Calculated properties

A (111) surface slab of Cd₃Ca (about 13 Å thick, with Bi for the outermost Ca) was studied in PBEsol, where its mean nearest-neighbor separation equals 3.077 Å, its z_max − z_min of the atomic positions equals 10.58 Å and its separation between a replacement atom and the closest atom in the rest of the thin film equals 3.071 Å.

Within PBEsol, CoNa₂KF₆ (Fm-3m) is found to have a largest local spin magnetic moment μ_spin of 3.105 μB.

Within PBEsol, the (11-20) surface of Al₂GaP₃ (P3m1) (5.8 Å film) is found to have a calculated direct gap E_g,dir of 0.513 eV.

GaAlN₂ (P4/mmm) was studied in CHGNet 0.3.0+D3(BJ) (machine-learned potential), where its volume equals 8.9 Å³ per atom.

Within PET-OMat-S (machine-learned potential), TaNbAs2Sb2 (Cm) is found to have a volume of 20.8 Å³ per atom.

The (010) surface of Sn₃Ge₂Pb (Imm2) (20.1 Å film) was studied in PBEsol, where its WF equals 4.38 eV.

A 2D slab of GeBiSbTe₄ (R3m) (1 layer) was studied in r²SCAN+rVV10 (remark: doubtful: it includes the strain energy of another functional's geometry), where its enthalpy of formation equals -0.10 eV/atom.

Ta substituting for Ti in TiAl2 (Cmmm) (1 in 12) was studied in PBEsol, where its lattice constant a equals 3.902 Å, its b-axis lattice constant equals 12.09 Å, its cell length c equals 3.964 Å, its mean dopant-site bond length (CN = 12) equals 2.823 Å and its change in average atomic volume equals 0.103 %.

Within r2SCAN, Mn substituting for Co in FeCoNi (I4mm) (1 in 9) is found to have a density of states within about 0.4 eV of the Fermi energy of 0.691 states/eV per atom, a DOS spin polarization near E_F of -61.07 %, a net μ_spin per cell of 49.68 μB and a largest local spin magnetic moment μ_spin of 3.301 μB.

Within HSE06@PBE, a 2D slab of BiSbTe₃ (C2/m) (1 layer) is found to have a calculated E_g of 1.23 eV.

A neutral Li interstitial defect (Liᵢ) in Hf₂S₂SeTe (P3m1) (24-atom cell, from the pure elements) was studied in rVV10, where its formation energy equals -1.23 eV.

Within PBE, the (001) surface of AuHf₂ (I4/mmm) (17.6 Å film) is found to have a mean nearest-neighbor separation of 2.963 Å, a film thickness (nucleus to nucleus) of 15.35 Å and a minimum interatomic distance of 2.949 Å.

Within PBE, a P substitutional on C (P(C)) in GeSiCSn (R3m) (1 in 7) is found to have a lattice constant a of 3.832 Å, a cell length c of 18.66 Å, a mean distance between the dopant and the closest atom of 2.262 Å and a change in average atomic volume of 3.929 %.

Within r2SCAN, trigonal Ga₂FeS₄ (remark: doubtful: it includes the strain energy of another functional's geometry) is found to have an enthalpy of formation of -0.73 eV/atom.

Within r2SCAN, SnTiSi₂O₈ (P3m1) (remark: doubtful: the cell and its end members may not have kept one structure) is found to have a ΔH_mix relative to TiSi₃O₈ (P3m1) and TiSn₃O₈ (P3m1) of -5.775 meV atom⁻¹.

A sheet of Hf3SSe5 (R3) (1 layer) was studied in rSCAN (remark: doubtful: it includes the strain energy of another functional's geometry), where its enthalpy of formation equals -1.59 eV/atom.

The (001) surface of pyrite-type HAlO₂ (7.1 Å film) was studied in PBEsol, where its film thickness (nucleus to nucleus) equals 6.103 Å and its minimum interatomic distance equals 1.024 Å.

A Ru substitutional on Al (Ru(Al)) (site 5 of 6) in Al₆P₂AsSb₃ (Pmm2) (1 in 24) was studied in r²SCAN+D3(BJ) (remark: doubtful: it includes the strain energy of another functional's geometry), where its substitution energy E_sub equals 2.18 eV.

In₂MgSe₄ (R-3m) was studied in r²SCAN+rVV10, where its calculated E_g equals 0.77 eV.

A Sc substitutional on Mo (Sc(Mo)) (next to 4 S and 2 Te) in Mo₄Te₃S₅ (Cm) (12.5% Sc) was studied in LDA (remark: doubtful), where its net μ_spin per cell equals 0.009 μB and its largest local spin magnetic moment μ_spin equals 0.002 μB.

Within PBEsol, the (100) surface of Pd2GeSi (Pmn21) (3.5 Å film) is found to have a specific surface energy of 1.36 J/m².

The (010) surface of K₄Cs (C2/m) (11.0 Å film) was studied in LDA, where its specific surface energy equals 0.12 J/m².

Within HSE06@PBE, the (010) surface of orthorhombic MgSiN2 (Pna21) (16.2 Å film) is found to have a calculated E_g of 4.27 eV. Measurements on bulk MgSiN2 (wurtzite-type superstructure, orthorhombic, Pna21) find a band gap of 5.6 eV (powder, X-ray absorption and emission spectroscopy).

Within PBEsol, TiO2 (P42/nmc) is found to have a lattice constant a of 3.366 Å, a cell length c of 5.120 Å, a mass density of 4.573 g/cm³, a mean nearest-neighbor separation of 1.891 Å and a Ti–neighbour distance averaged over the 4 closest atoms of 1.891 Å. Measurements on TiO2 (orthorhombic) find a density of 4170 kg/m³ (293 K).